Calculated properties

## monoclinic hafnium zirconate [P2_1/m, No. 11], (0 1 0) slab, 5.4-Å-thick slab
DFT (PBEsol) results
electron affinity: 2.55 eV

## tungstenite (tungsten(IV) sulfide) [P6_3/mmc, No. 194], ultrathin sheet, number of layers: 2
DFT (PBE) results
electron affinity: 3.89 eV
expt.: WS2 (R3m): electron affinity = 3.62 eV (film, 1 layer, inverse photoemission with UPS)